tetragonal MgCu$_{2}$O$_{4}$ in I4$_{1}$/a, no. 88, at 6 GPa / WC / V/N 9.3 Å3/atom
hexagonal HfZr in P$\bar{6}$m2, no. 187, +2% (0001) biaxial strain / LDA / V/N 21.7 Å3/atom
trigonal W$_{7}$CrN$_{8}$ in P3m1, no. 156 / rSCAN / V/N 9.9 Å3/atom
orthorhombic TiWO$_{5}$ in Pmn2$_{1}$, no. 31 / SevenNet-l3i5 (machine-learned potential) / V/N 13.6 Å3/atom
cubic Fe$_{2}$RuGa in Fm$\bar{3}$m, no. 225 / PBEsol / V/N 12.4 Å3/atom
orthorhombic RuRhCo$_{2}$Al$_{4}$ in Pmm2, no. 25 / PET-OMat-S (machine-learned potential) / V/N 12.6 Å3/atom
PtBi2 in P31m / LDA / V/N 25.1 Å3/atom; vs lab value: PtBi2 (Pa-3): volume = 25.09 Å³/atom (diffraction)
tetragonal PbBe$_{2}$Ge$_{2}$ in P4/nmm, no. 129 / LDA / V/N 16.3 Å3/atom
orthorhombic Ag$_{3}$Cu$_{2}$NiSn$_{2}$ in Pmm2, no. 25, -1.5% (001) biaxial strain / LDA / V/N 15.3 Å3/atom
orthorhombic K$_{2}$NiAs$_{2}$ in Cmcm, no. 63 / LDA / V/N 23.6 Å3/atom; vs lab value: volume = 26.32 Å³/atom (diffraction)
orthorhombic indium(I) iodide in Cmcm, no. 63, at 1.5 GPa / SevenNet-0 (machine-learned potential) / V/N 34.8 Å3/atom; vs lab value: InI (Cmcm) at ambient pressure: volume = 37.35 Å³/atom (diffraction)
tetragonal zirconium germanate in P4/mmm, no. 123 / rigid-ion Morse (force field) / V/N 10.1 Å3/atom; vs lab value: ZrGeO4 (I41/a): volume = 10.41 Å³/atom (diffraction)
fluorite-type PtAl2 in Fm-3m, -2% biaxial strain in the (001) plane / PBE / V/N 17.3 Å3/atom; vs lab value: unstrained PtAl2 (Fm-3m): volume = 17.20 Å³/atom (diffraction)
L10 iron palladium, at 10 GPa / r2SCAN / V/N 13.1 Å3/atom
orthorhombic lead zirconate in Pnma, no. 62 / r2SCAN / V/N 14.1 Å3/atom; vs lab value: PbZrO3 (Pbam): volume = 14.27 Å³/atom (100 K, diffraction)
orthorhombic GeSnO$_{4}$ in Pmn2$_{1}$, no. 31 / LDA / V/N 10.5 Å3/atom
gallium nitride / PET-MAD-S 1.6+D3(BJ) (machine-learned potential) / V/N 11.3 Å3/atom; vs lab value: volume = 11.52 Å³/atom (diffraction)
hexagonal tungsten sulfoselenide in P$\bar{6}$m2, no. 187, uniaxially strained by -1.5% along [11$\bar{2}$0] / PBE+D3(BJ) / V/N 18.4 Å3/atom
cubic BaSrTiNbO$_{6}$ in F$\bar{4}$3m, no. 216 / PBEsol / V/N 12.7 Å3/atom
trigonal Sn$_{7}$Si in P3m1, no. 156, +0.75% (0001) biaxial strain / LDA / V/N 31.5 Å3/atom
rhombohedral LuIn$_{2}$GaO$_{6}$ in R3, no. 146 / PBE (remark: doubtful) / V/N 12.6 Å3/atom
RuNiSi4 in R-3m / MACE-MPA-0 (machine-learned potential) / V/N 14.3 Å3/atom
trigonal ZrSi$_{4}$C$_{5}$ in P3m1, no. 156 / MACE-MPA-0 (machine-learned potential) / V/N 11.6 Å3/atom
tetragonal KRbH$_{2}$ in P4/mmm, no. 123 / PBEsol / V/N 20.1 Å3/atom